DFT results

A substitutional sodium impurity at the vanadium site (Na_V) in zircon-type LuVO₄ (I4₁/amd, #141) (1 out of 6) was studied in BLYP (remark: doubtful), where its calculated widest DOS gap near the Fermi level E_F equals 2.052 eV. In the lab, undoped LuVO4 (I41/amd) shows a band gap of 3.79 eV (normal-incidence reflectance maximum).
A substitutional tantalum impurity at the hafnium site (TaHf) in HfRhPtAl (I4̄m2, #119) (1 out of 8) was studied in PET-OMAD-S (machine-learned potential), where its energy of substitution equals 1.11 eV.
Within DFT-r2SCAN, CaAuBi (F-43m) is found to have a density of states within about 0.2 eV of the Fermi energy of 0.101 states/eV per atom.
Within DFT-PBEsol, the (001) surface of ScGe2 (Cmcm) (9.4 Å film) is found to have a work function of 4.05 eV.
Within DFT-r2SCAN, CoTi₂Si₂ (P4/mbm, #127) is found to have an a-axis lattice constant of 5.897 Å and a lattice parameter c of 3.909 Å.
W₂V₂S₂Te₅Se (Cm, #8) was studied in rev-vdW-DF2, where its density of states within about 0.4 eV of the Fermi energy equals 0.565 states/eV per atom.
A (100) slab of Cr₅Co (Cmmm, #65) (5.9 Å thick film) was studied in DFT-r2SCAN (remark: doubtful), where its work function equals 4.78 eV.
Within BLYP, a (100) slab of BaZn₂Bi₂ (I4/mmm, #139) (5.0 Å thick film) is found to have a work function of 3.43 eV.
Within rev-vdW-DF2, a (110) slab of VRuCoGa (P4mm, #99) (6.3 Å thick film) is found to have a density of states within about 0.2 eV of the Fermi energy of 0.740 states/eV per atom and a highest spin magnetic moment among all atomic sites of 0.000 μB.
A (100) slab of MgCdS₂ (Pna2₁, #33) (7.1 Å thick film) was studied in DFT-HSE06, where its calculated minimum vertical band gap equals 3.446 eV.
Within WC, a (001) slab of Ti₂Nb₃N₅ (C2/m, #12) (19.4 Å thick film) (remark: doubtful: it includes the strain energy of another functional's geometry) is found to have a specific surface energy of 2.13 J m-2.
A substitutional tin impurity at the titanium site (SnTi) (site 3 of 4) in Hf₃Ti₄CN₆ (R3m, #160) (dopant: Sn, 8.33%) was studied in r2SCAN+D3(BJ), where its density of states within about 0.4 eV of the Fermi energy equals 0.345 states/eV per atom.
Mo substituting for W in MgWRh6 (P4/mmm) (1 in 4) was studied in DFT-r2SCAN, where its energy of substitution equals 0.11 eV.
A (001) slab of Ba₄Bi₂S (C2/m, #12) (8.4 Å thick film) was studied in r2SCAN+SOC, where its electron affinity (EA) equals 2.21 eV.
A (010) slab of Al₅NP₃As (Imm2, #44) (5.7 Å thick film) was studied in HSE12, where its electron affinity (EA) equals 4.94 eV.
Within DFT-r2SCAN, a (010) slab of Zr₅NbC₆ (C2/m, #12) (4.9 Å thick film) is found to have a work function of 3.26 eV.
A substitutional rhodium impurity at the tantalum site (RhTa) in rock-salt TaC (1 out of 16) was studied in DFT-PBEsol (remark: doubtful), where its energy of substitution equals 4.21 eV.
Within DFT-HSE06, a neutral vacancy on the strontium sublattice (VSr) in SrMg₈Zn₄ (I4/mmm, #139) (52-atom host supercell, chemical potentials taken from the elemental phases) (remark: doubtful: it includes the strain energy of another functional's geometry) is found to have a formation energy of 2.08 eV.
MnPd3PtZn3 (Pmmm) was studied in DFT-r2SCAN, where its K_0 equals 164 GPa.
The (001) surface of Mg8In3 (C2/m) (11.1 Å film) was studied in DFT-r2SCAN, where its density of states within about 0.2 eV of the Fermi energy equals 0.484 states/eV per atom.
A (101̄0) slab of Ti₂Al (P6₃/mmc, #194) (11.7 Å thick film) was studied in DFT-HSE06, where its calculated bandgap equals 0.00 eV.
Within DFT-r2SCAN, a (112̄0) slab of Ta₂CN (P3m1, #156) (6.5 Å thick film) is found to have a specific surface energy of 1.60 J m-2.
Within DFT-HSE06, a (100) slab of BeCd₂SeTe₂ (I4̄m2, #119) (6.4 Å thick film) is found to have a specific surface energy of 0.32 J m-2.
A neutral vacancy on the silicon sublattice (VSi) (site 2 of 2) in Ti₂Si (P31m, #157) (Si-rich limit, 27-atom supercell) was studied in PET-OMat-S (machine-learned potential), where its formation energy equals 3.21 eV.
A substitutional mercury impurity at the zinc site (HgZn) in Sr₄Zn₂AlSi₅ (P6̄m2, #187) (1 out of 6) was studied in DFT-HSE06 (remark: doubtful: the cells may differ in a second way, such as a distortion that only some of them made, so their differences needn't come from the stated change), where its density of states within about 0.4 eV of the Fermi energy equals 0.280 states/eV per atom.
Within DFT-HSE06, La substituting for Sr in LiSr3IrO6 (R-3c) (1 in 12) is found to have a total spin moment m_s of the cell of 7 μB and a highest spin magnetic moment among all atomic sites of 0.999 μB.
Within PET-MAD-S 1.6 (machine-learned potential), a neutral vacancy on the silver sublattice (VAg) (4-fold site) in Ba₂Ag₃In₄Ga (P4̄m2, #115) (30-atom host supercell, chemical potentials taken from the elemental phases) is found to have a formation energy of 0.43 eV.
Ba₂WAlO₆ (Fm3̄m, #225) was studied in r2SCAN+SOC, where its density of states within about 0.4 eV of the Fermi energy equals 0.422 states/eV per atom.
A substitutional carbon impurity at the nitrogen site (CN) (site 3 of 4) in NbW₃Al₂N₆ (R3, #146) (dopant: C, 5.56%) was studied in MGGAC (remark: doubtful: the cells may differ in a second way, such as a distortion that only some of them made, so their differences needn't come from the stated change), where its density of states within about 0.4 eV of the Fermi energy equals 0.232 states/eV per atom.
Within DFT-r2SCAN, a neutral potassium-on-silver antisite (KAg) in KMgAgSe₂ (Cmme, #67) (30-atom simulation cell) is found to have a mean outward relaxation of the nearest neighbours around the defect of 0.546 Å and a largest displacement magnitude among host-lattice atoms of 0.582 Å.
Within DFT-PBEsol, a neutral Sn-on-Si antisite (site 5 of 7) in Si7GeSn6 (Imm2) (28-atom cell) is found to have a calculated E_gap (HOMO-LUMO) of 0.000 eV.
A (100) slab of AgCuS (Pnma, #62) (15.9 Å thick film) was studied in TASK, where its ionization energy equals 2.74 eV.